Computed values

[r²SCAN] Ta2Zn3Al14Ge in R-3m: average 400–700 nm optical absorption per particle volume for a small spherical nanoparticle in water = 6.2 μm² per μm³
[r²SCAN, intrinsic part, bands filled at 300 K] hafnium lead carbide in R-3m: r2SCAN spin Hall conductivity with spin polarization parallel to the spin current = 190 ħ/e S/cm, spin Hall conductivity σSH from the r2SCAN meta-GGA = -448 ħ/e S/cm
[r²SCANh] KHI2 in I4/mcm: static relative permittivity = 11.1
[GGA-PBEsol] cubic Laves phase MgCu2, wavelength: 800, thickness: 10: CIELAB yellow-blue coordinate b* = 9, CIELAB chroma C*ab = 9, solar absorptance αs (flat surface) = 19 %, daylight transmittance at a film thickness of 10 nm = 38 %, width of the photon-energy interval showing hyperbolic behaviour = 0.00 eV, ΔR between polarizations at 800 nm = 0 points
[r²SCAN] ZnP2N4 in R-3, (01-12)-oriented surface: surface energy per unit area = 2.23 J/m^2
[r²SCAN] ErCo2B2C in I4/mmm (remark: 4f moments left out): magnetization M = 0.00 μB per atom; vs measured: saturation moment per atom 1.167 μB (polycrystal, in a saturating field, 1.4 K, high-field magnetization)
[a learned potential, harmonic, on a structure that the potential relaxed and DFT didn't] Hf2WB6 in R-3m: lowest Γ-point optical phonon frequency from a machine-learned potential (negative if imaginary) = 125 cm⁻¹, highest Γ-point phonon frequency without LO-TO splitting (machine-learning potential) = 827 cm⁻¹, lowest cell-doubling zone-boundary phonon frequency (MLIP, imaginary modes shown as negative) = 101 cm⁻¹, largest imaginary phonon frequency from a machine-learning potential (given as negative, 0 if none) = 0 cm⁻¹, phonon ω_max (MLIP) = 846 cm⁻¹, MLIP-predicted mean phonon wavenumber = 469 cm⁻¹
[r²SCAN] Li5Cu2Si2 in P-3m1: shear modulus = 46 GPa, Young modulus = 104 GPa
[HSE] MnTiN2 in I-42d: calculated bandgap energy = 1.75 eV
[HSE] Al3BS6 in P21: calculated smallest valence-to-conduction band separation at the same k-point = 3.84 eV
[Eliashberg theory (on r²SCAN's linear response, with PBEsol's spin-orbit correction)] HfNbV3Mo in R3m, spin-orbit: if heavy: Tc from the isotropic Eliashberg equations using r2SCAN with any SOC correction applied = 6.3 K, superconducting transition temperature from anisotropic Eliashberg theory in r2SCAN, including any correction for spin-orbit coupling = 7.5 K, electron-phonon coupling strength = 0.74, logarithmic moment ω_log of the Eliashberg spectral function at the r2SCAN level, after any spin-orbit correction = 18.7 meV, electronic heat capacity coefficient calculated with r2SCAN, after any correction for spin-orbit interaction = 41.02 mJ/(mol K²), intrinsic London penetration depth from r²SCAN, with any correction for spin-orbit coupling = 81 nm
[r²SCAN] KBa2SrTi2Ta2O12 in P-4m2: calculated bandgap energy = 0.00 eV